Simulation summary

Compound & Space group & Theory & Result & experiment \\
\hline
Sr$_{3}$Cu$_{4}$Al$_{4}$ & I$\bar{4}$3m, no. 217 & r2SCAN meta-GGA & Sr-site V$_{zz}$ -7.65 ×10²¹ V/m²; EFG asymmetry parameter η at the Sr site 0.00; Sr quadrupolar coupling magnitude 56.4 MHz; max. NQR freq. (Sr) 9.40 MHz; Cu-site V$_{zz}$ -1.99 ×10²¹ V/m²; EFG asymmetry parameter η at the Cu site 0.00 & - \\
KTeOF3 & P21 & r2SCAN meta-GGA & mean atomic volume 19.2 Å3/atom & volume 20.70 Å³/atom (diffraction) \\